First-principles data

Experimentally, Te (P3121) has a C44 of 31.8 GPa (single crystal), a Poisson's ratio of 0.33 (hexagonal), a longitudinal speed of sound of 2610 m/s, or 2.61 km/s, a transverse speed of sound of 1.41 km/s (polycrystal, 98% dense, ultrasonic pulse-echo) and a Debye temperature of 153 K (trigonal). Within DFT-LDA, t-Te is found to have a c44 of 49.26 GPa, a VRH Poisson's ratio of 0.271, a longitudinal sound velocity vl (polycrystalline) of 3.380 km s⁻¹, a polycrystalline transverse sound velocity of 1.894 km s⁻¹ and a θD from the mean sound velocity of 198.2 K.